Formula; Symmetry; System; Functional; Remark; Calculated minimum direct band gap [eV]; measured
CaCl2-type CaBr₂; -; -; PBE+D3; -; 4.54; -
ZrSiO4; I41/amd; -; B3LYP; -; 6.88; -
P2Se5; P21/c; -; revPBE+D3; -; 0.81; -
wurtzite-derived Zn₂PN₃; -; -; HSEsol; -; 5.08; -
antifluorite Mg₂Ge; -; structure from r2SCAN relaxation; evGW0; -; 1.97; smallest direct gap 1.64 eV (antifluorite, E0 transition at k = 0, tentative assignment, electroreflectance)
rock-salt CsF; Fm3̄m, cubic; structure from r2SCAN relaxation; evGW0; -; 9.96; -
tetragonal BaC₂; -; -; r2SCANh; -; 3.38; -
NaScSe₂O₆; Pnma, orthorhombic; structure from r2SCAN relaxation; DD-r2SCANH with spin-orbit coupling; -; 6.85; optical gap 5.5 eV (298 K, UV-vis diffuse reflectance)
Bi₂I₄O₁₃; P2₁2₁2₁, orthorhombic; -; B3LYP; -; 4.97; -
InKSe₂; C2/c, monoclinic; -; vdW-DF3-opt2; it relaxed far from the starting structure; 1.38; InKSe2 (C2/c): optical gap 2.71 eV (at an unstated temperature, from a Tauc plot of absorption, on a film)
3R-ZrCl₂; R3m, rhombohedral; -; r2SCAN0; -; 2.87; -
α-Mg₂SiO₄; -; structure from r2SCAN relaxation; B3LYP; -; 7.13; band gap 8.8 eV (forsterite, olivine, approximate)